Computed values

MgAl$_2$ in P-3m1, no. 164, on the lattice of CdAl2 / LDA / lowest optical-branch frequency at the BZ center (negative for an imaginary mode): 119.6 cm^-1
Mn2SeTe in P-6m2, +1% biaxial strain in the (11-20) plane, other dimensions held / PBE / mean nearest-neighbour (NN) spacing: 2.746 Å / min. Te–1NN distance: 2.845 Å / longest Te–neighbour distance in the first coordination sphere: 2.853 Å
SiPb in Pm-3m, no. 221 / SevenNet-l3i5 (machine-learned potential) / structural energy difference relative to the I-4m2 form: -6.24 meV per atom
PbSnO$_2$, 2D sheet / LDA (remark: doubtful) / electron affinity (EA): 3.11 eV
Ge2InSbTe5 in Cm / PBE / a-axis length: 13.51 Å / unit cell dimension b: 6.091 Å / lattice parameter c: 9.773 Å / ρ: 5.767 g/cm³ / mean nearest-neighbour (NN) spacing: 2.817 Å / cell angle beta (conventional cell): 133.1 deg; vs experiment: Ge2InSbTe5 (trigonal, P-3m1): density 6.4356 g/cm³ (X-ray density from lattice parameters)
AlBN$_2$ in P3m1, no. 156, +1.5% biaxial strain in the (0001) plane / GW (G0W0@LDA) / calculated band gap: 5.95 eV
Li3SbNi2O6 in C2/c / LDA+U / net spin moment: 0.33 μ_B/atom
ordered Sn$_{0.75}$Si$_{0.25}$O$_2$ in Immm, no. 71, +2.25% biaxial strain in the (001) plane, other dimensions held / PBE (remark: doubtful: the gap is so narrow that the bands may be inverted) / hole effective mass (harmonic mean over directions): 1.558 mₑ
ordered Ga$_{0.5}$Al$_{0.5}$Sb in P3m1, no. 156 / PET-OMAD-S (machine-learned potential) / C$_{44}$: 22.57 GPa
ordered Ge$_{0.125}$Si$_{0.875}$C in Cm, no. 8 / TPSS / calculated band gap: 2.11 eV
Ge$_4$S$_5$Se$_2$Te in Cm, no. 8, on the lattice of Sn4S5Se2Te / PBE / density of states within about 0.4 eV of the Fermi energy: 0.417 states/eV per atom
NbReMo$_2$Se$_8$ in Imm2, no. 44 / GFN1-xTB (tight binding) (remark: doubtful: it relaxed to a cell whose proportions differ from the given one's by over 8%) / electron band mass: 1.98 mₑ
HfSnSe$_2$Te$_2$, 2D sheet, +1% uniaxial strain in its plane, at right angles to a shortest lattice vector / PBE / a-axis length: 3.864 Å / unit cell dimension b: 7.094 Å / mean nearest-neighbour (NN) spacing: 2.762 Å / distance between the outermost atomic planes: 3.411 Å / min. Se–1NN distance: 2.626 Å / longest Se–neighbour distance in the first coordination sphere: 2.989 Å
BiMn$_2$ScO$_6$ in R3, no. 146, -2.4% biaxial strain in the (0001) plane / PBE / average volume per atom: 11.7 A^3/atom
ordered W$_{0.5}$Mo$_{0.5}$Te$_2$ in P-6m2, no. 187, -3% biaxial strain in the (0001) plane / rev-vdW-DF2 / average volume per atom: 24.5 A^3/atom
W$_2$Mo$_2$S$_5$Se$_3$, 2D sheet, +1.2% uniaxial strain in its plane, at right angles to a shortest lattice vector / optB88-vdW (remark: doubtful) / electron affinity (EA): 3.84 eV
Cr2S3 in R-3 / MACE-MPA-0 (machine-learned potential) / formation energy from the elements: -0.69 eV atom⁻¹; vs experiment: Cr2S3 (phase not stated): formation enthalpy -110 kcal/mol, or -0.954 eV/atom (298 K)
Hf$_5$CuSn$_3$ in P6$_3$/mcm, no. 193 / PBEsol / formation energy from the elements: -0.46 eV atom⁻¹
PtO in P4$_2$/mmc, no. 131 / r2SCAN / lowest optical-branch frequency at the BZ center (negative for an imaginary mode): 135.6 cm^-1
MoTe$_2$, 2D sheet / r2SCAN / calculated lowest direct bandgap: 1.125 eV
NiTa$_2$O$_6$ in P-1, no. 2 / PBEsol / highest spin magnetic moment among all atomic sites: 1.512 μB; vs experiment: NiTa2O6 (tri-rutile, P42/mnm): ordered moment 1.93 μB (for Ni, 2 K, neutron powder diffraction)
GaSe, 2D sheet, +1% uniaxial strain along a shortest lattice vector / HSE06@PBE / calculated band gap: 2.50 eV
La2FeAl3 in R-3m / PBE / average volume per atom: 21.3 A^3/atom
Au$_2$CuSn$_3$ in C2/m, no. 12 / PET-MAD-S 1.6 (machine-learned potential) (remark: without LO-TO splitting) / maximum zone-center phonon frequency (no LO-TO splitting): 203 cm^-1
Al$_2$CoCu in P4/mmm, no. 123 / PBE (remark: doubtful: it includes the strain energy of another functional's geometry) / formation energy from the elements: -0.41 eV atom⁻¹
NbN in Fm-3m, no. 225 / r2SCAN / density of states within about 0.2 eV of the Fermi energy: 0.488 states/eV per atom
AuNiIn in P63/mmc / SevenNet-0 (machine-learned potential) / C$_{11}$: 39.72 GPa / C$_{12}$: 194.9 GPa / C$_{13}$: 92.77 GPa / C$_{33}$: 153.3 GPa / C$_{44}$: -0.45 GPa
Cs$_2$Pb$_2$Cl$_3$Br$_3$ in Pmm2, no. 25 / optB88-vdW (remark: doubtful: it includes the strain energy of another functional's geometry) / formation energy from the elements: -1.69 eV atom⁻¹
Ti$_2$V$_2$Mn$_2$FeCo in P4mm, no. 99 / SevenNet-0 (machine-learned potential) / formation energy from the elements: -0.33 eV atom⁻¹
LaThW$_2$B$_8$ in Amm2, no. 38, +1.5% biaxial strain in the (001) plane, other dimensions held / SevenNet-0 (machine-learned potential) / elastic strain energy: 5.917 meV per atom / average in-plane normal stress (+ tensile, − compressive): 5.295 GPa
Ag2Cu2TeO6 in C2/m, on the lattice of Na2Cu2TeO6 / PBEsol / mean nearest-neighbour (NN) spacing: 2.021 Å / Ag-site bond length averaged over the 6 nearest neighbours: 2.403 Å
NiCuAl in I4mm, no. 107, +2% biaxial strain in the (100) plane / PET-OMat-S (machine-learned potential) / average volume per atom: 12.1 A^3/atom